* CuAu-type Ga0.5In0.5As, +0.5% isotropic strain within the (001) plane: PET-OMat-S (machine-learned potential) (remark: without LO-TO splitting) highest optical phonon frequency at Γ 226 cm^-1
* GeBi2S2Te2, nanosheet: DFT (PBEsol) (remark: without LO-TO splitting) highest optical phonon frequency at Γ 239 cm^-1
* TaNbVSi6 [P2]: SevenNet-l3i5 (machine-learned potential) (remark: without LO-TO splitting) highest optical phonon frequency at Γ 402 cm^-1
* Na3Ta2NbO9 [P-3m1]: SevenNet-l3i5 (machine-learned potential) (remark: without LO-TO splitting) highest optical phonon frequency at Γ 904 cm^-1
* SiGeO4 [Cmmm]: DFT (PBE) (remark: without LO-TO splitting) highest optical phonon frequency at Γ 846 cm^-1
* Co7Cu3 [P3m1, no. 156]: EAM (force field) (remark: without LO-TO splitting) highest optical phonon frequency at Γ 310 cm^-1
* ordered Ga0.4In0.6P0.6As0.4 [Imm2, no. 44]: PET-MAD-S 1.6 (machine-learned potential) (remark: without LO-TO splitting) highest optical phonon frequency at Γ 345 cm^-1
* MgSiNSb [P3m1, no. 156], ε_[0001] = -1%, uniaxial: DFT (PBEsol) (remark: without LO-TO splitting) highest optical phonon frequency at Γ 868 cm^-1
* magnesium germanium nitride (MgGeN2) [P3m1, no. 156], ε_biax = +3% in the (0001) plane, all other strains zero: RPBE (remark: without LO-TO splitting) highest optical phonon frequency at Γ 731 cm^-1
* NiAs-type RhBi [P63/mmc]: DFT (PBE) (remark: doubtful: differences from other cells or methods may come from unequal k-meshes, smearings or other settings; without LO-TO splitting) highest optical phonon frequency at Γ 187 cm^-1
* W2MoSi6 [C2/m, no. 12], +1% isotropic strain within the (010) plane: DFT (PBEsol) (remark: without LO-TO splitting) highest optical phonon frequency at Γ 429 cm^-1
* cubic SrTiO3 [Pm-3m], at 2 GPa: DFT (PBEsol) (remark: without LO-TO splitting) highest optical phonon frequency at Γ 545 cm^-1; vs observed: SrTiO3 (cubic perovskite, Pm-3m) at ambient pressure: highest zone-centre phonon 546 cm⁻¹ (earlier experimental reports)